Y2Ga3Al3N8 in Pm / optB88-vdW / computed band gap: 2.37 eV
Mo2S3Se, sheet / LDA (remark: doubtful) / hole mass (harmonic mean over directions): 3.566 m_e
TiSn₂S₆ in C2/m / PBE+D3(BJ) / mean spacing of the layers: 5.702 Å
InSi₂TaO₈ in I-4m2, Pb_{In}, substitution level 1/4 / PBEsol / net spin moment of the cell: 1 μB / largest spin moment on one atom: 0.584 μB
LuSH in P4/nmm, V_{S}[0], vs. pure elements, 24 atoms/cell / r²SCAN / formation energy: 4.24 eV
PdNiAlBi in Pmn2₁, (100) slab, slab thickness = 8.3 Å / PBE / work function: 4.34 eV
ScGe₂SbTe₅ in P3m1, Sb_{Sc}[0], 36-atom simulation cell / r²SCAN+rVV10 / mean outward shift of the defect site's first shell of neighbours: 0.097 Å / largest shift of a host atom: 0.283 Å
Pb₂GeSi₉C₁₂ in P3m1 / PBEsol / mean electron effective mass: 0.69 electron masses
InGa2Al2Sb5 in R3m / PBEsol / lattice constant a: 4.397 Å / lattice constant c: 53.85 Å / density: 5.067 g/cm³ / mean distance to the nearest neighbour: 2.671 Å / shortest distance between two atoms: 2.642 Å
Ge2SSe in Pmc21, sheet, 1 layer / optB88-vdW / ionization potential: 5.14 eV [measured: Ge2SSe (alloy, Pnma): ionisation energy 5.6 eV (XPS)]
TiSi (titanium monosilicide) in Cmmm, (100) slab, slab thickness = 9.0 Å / PBE / computed band gap: 0.00 eV [measured: bulk TiSi (Pnma): band gap 0 eV (metallic, no gap)]
GeS (germanium monosulfide), Sb_{S} in a sheet, 6.25% Sb doping / LDA (remark: doubtful) / net spin moment of the cell: 0.491 μB / largest spin moment on one atom: 0.048 μB
HfWO5 in Pmc21, neutral W-on-Hf antisite, 28-atom cell / PBEsol (remark: doubtful: the moment doesn't fit the electron count, so bands are partly filled on this k-mesh) / computed widest gap near the Fermi level: 1.926 eV / computed gap between filled and empty levels: 0.000 eV
ZrOS (zirconium oxysulfide) in P2₁3 / MACE-MPA-0 (machine-learned potential) / bulk modulus: 140 GPa
beta-manganese pyrovanadate, (110) slab, slab thickness = 5.1 Å / PBE / ionization potential: 6.01 eV [measured: Mn2V2O7 (phase not stated): ionisation energy 5.5 eV (n-type film, UPS)]
Ni3Sn in P63/mmc, (0001) surface, 4.2 Å film / r²SCAN / work function: 4.69 eV
WMoSSe3 in Cm / PBE+D3(BJ) / formation energy: -0.70 eV per atom
TaW in Cmm2 / PBEsol / density of states within about 0.2 eV of the Fermi level: 0.718 states/eV per atom
NiSi₂P₃, film with its surfaces parallel to the (010) planes, ca. 11 Å thick, in the ordered crystal's own setting, outermost P sites occupied by Sb / LDA / work function: 4.73 eV
Y₂Sc₃N₅ in Immm, C_{N} (site 1 of 3), 10% C doping / PBEsol / lattice constant a: 3.285 Å / lattice constant b: 4.674 Å / lattice constant c: 16.44 Å / mean distance from the doped site to its 6 nearest neighbours: 2.342 Å / change in volume per atom: 1.104 %
NbS₂ (niobium disulphide) in P6₃/mmc, Sᵢ[0], 24-site supercell, μ_S at the S-rich limit / optB88-vdW (remark: doubtful: it includes the strain energy of another functional's geometry) / formation energy: 2.08 eV
ReW₂MoTe₈ in Pm / PBEsol (remark: doubtful: it includes the strain energy of another functional's geometry) / formation energy: -0.13 eV per atom
HfTiN in Pmn2₁ / LDA / density of states within about 0.2 eV of the Fermi level: 0.462 states/eV per atom
half-Heusler TiNiSi, (110) slab, slab thickness = 9.8 Å / PBEsol / ionization potential: 4.18 eV
CuNiSn8 in C222 / PBEsol / density of states within about 0.4 eV of the Fermi level: 0.411 states/eV per atom / highest zone-centre vibration of the computed cell: 178.0 cm⁻¹ / energy of mixing from CuSn4 and NiSn4 in the Ccce structure: -1.982 meV/atom
TiCrC₂ in R-3m / PBE (remark: doubtful: the average over energy may be far from the value at the Fermi level itself, and can even change the other way) / density of states within about 0.4 eV of the Fermi level: 0.564 states/eV per atom
CoNiTi2O6 in R3, Fe substituting for Co, 1 in 4 / WC / computed widest gap near the Fermi level: 0.610 eV / computed gap between filled and empty levels: 0.000 eV
Zn₅S₃Se₂ in Cm / r²SCAN / computed widest gap near the Fermi level: 2.084 eV / computed gap between filled and empty levels: 2.084 eV
WMoSe4 in C2/m / PET-OMAD-S (machine-learned potential) (remark: doubtful: it includes the strain energy of another functional's geometry) / formation energy: -0.65 eV per atom
Pb₃Hf₂TiO₉ in P3m1 / PBEsol / highest zone-centre vibration of the computed cell: 808.4 cm⁻¹ / hole mass (harmonic mean over directions): 0.706 m_e
CaMg₂Sb₂ in P-3m1, (10-11) slab, slab thickness = 7.1 Å / PBE+D3 / ionization potential: 4.87 eV
wurtzite gallium(III) arsenide in P6₃mc, (11-20) slab, slab thickness = 10.2 Å / PBE0@PBE / computed band gap: 2.54 eV [measured: bulk GaAs (zincblende, F-43m): band gap 1.43 eV]